Simulation summary

In2C3N6 [R-3c]; CAM-B3LYP; volume: 14.1 Å^3/atom
Ni<sub>2</sub>Ta [Fd-3m, No. 227]; GGA-PBEsol; volume: 12.5 Å^3/atom; vs lab value: Ni2Ta (I4/mmm): volume 13.23 Å³/atom (diffraction)
V<sub>2</sub>Nb<sub>5</sub> [R-3m, No. 166]; GGA-PBEsol; volume: 16.3 Å^3/atom
LaRhP [I41md], -1.6% uniaxial strain along [110]; MACE-MPA-0 (machine-learned potential); volume: 20.4 Å^3/atom
Zn<sub>2</sub>PdZr<sub>3</sub> [P4mm, No. 99]; GGA-PBEsol; volume: 18.1 Å^3/atom
ThK<sub>2</sub>I<sub>6</sub> [P-31m, No. 162]; r²SCAN+D3(BJ); volume: 48.6 Å^3/atom
TiWGe2Si2 [C2]; HSEsol; volume: 14.2 Å^3/atom
B1 AlN, at 20 GPa; MEAM (force field); volume: 8.0 Å^3/atom; vs lab value: AlN (P63mc) at ambient pressure: volume 10.43 Å³/atom (diffraction)
Zn5S4Se [R3m]; GGA-PBEsol; volume: 19.8 Å^3/atom
ordered In<sub>0.2</sub>Al<sub>0.8</sub>P [R3m, No. 160], at 1.5 GPa; r²SCAN+D3(BJ); volume: 20.9 Å^3/atom
SnIn<sub>2</sub>Sr<sub>3</sub>Ge [Imm2, No. 44]; SevenNet-l3i5 (machine-learned potential); volume: 33.0 Å^3/atom
SnZnF<sub>6</sub> [P312, No. 149]; LDA; volume: 11.9 Å^3/atom; vs lab value: SnZnF6 (R-3): volume 13.55 Å³/atom (diffraction)
Na<sub>3</sub>HF<sub>2</sub> [Immm, No. 71], -1.6% uniaxial strain along [001]; r²SCAN; volume: 12.4 Å^3/atom
KBiO2 [C2/c], +3% biaxial strain in the (010) plane; GGA-PBEsol; volume: 19.4 Å^3/atom; vs lab value: unstrained KBiO2 (C2/c): volume 18.92 Å³/atom (diffraction)
CrB-type ScSi; HSE; volume: 18.0 Å^3/atom
Tl<sub>2</sub>HSeBr [P2<sub>1</sub>/m, No. 11], +2.4% biaxial strain in the (001) plane; GGA-PBEsol; volume: 26.9 Å^3/atom
Si<sub>3</sub>CSn<sub>2</sub> [Imm2, No. 44]; HSE12; volume: 20.4 Å^3/atom
Mo<sub>3</sub>V<sub>3</sub>Sb<sub>2</sub> [R32, No. 155]; rVV10; volume: 16.1 Å^3/atom
alpha-SnS [Pnma]; LDA; volume: 23.0 Å^3/atom; vs lab value: volume 24.19 Å³/atom (diffraction)
V<sub>3</sub>TiO<sub>6</sub> [R3, No. 146]; HSE; volume: 10.2 Å^3/atom
Ag<sub>4</sub>BC [P4/mmm, No. 123]; PET-OMAD-S (machine-learned potential); volume: 14.0 Å^3/atom
PbSnSr<sub>2</sub>O<sub>6</sub> [Cm, No. 8]; r²SCAN+rVV10; volume: 15.5 Å^3/atom
Ru<sub>3</sub>Cu<sub>3</sub>NbTa [P4mm, No. 99]; GGA-PBEsol; volume: 13.8 Å^3/atom
Ga<sub>5</sub>N<sub>2</sub>As<sub>2</sub>Sb [R3m, No. 160]; GGA-PBEsol; volume: 18.9 Å^3/atom
In4AlPN4 [Imm2]; MS-PBEl; volume: 16.5 Å^3/atom
AgPt<sub>4</sub>Ca [F-43m, No. 216]; GGA-PBEsol; volume: 17.5 Å^3/atom
GaAl2P3 [Imm2], -2% uniaxial strain along [100]; GGA-PBEsol; volume: 20.1 Å^3/atom
GaIrV [P-62m, No. 189]; GGA-PBEsol; volume: 13.8 Å^3/atom
TaAs [I4<sub>1</sub>md, No. 109]; HISS; volume: 17.0 Å^3/atom
BaTa2O6 [C2/m]; GGA-PBEsol; volume: 15.5 Å^3/atom
Al<sub>2</sub>GaInN<sub>4</sub> [C2/m, No. 12], at 5 GPa; PET-MAD-S 1.6+D3(BJ) (machine-learned potential); volume: 9.3 Å^3/atom
4H-Ag, +2% biaxial strain in the (0001) plane; r²SCAN; volume: 17.7 Å^3/atom; vs lab value: unstrained Ag (P63/mmc): volume 18.04 Å³/atom (diffraction)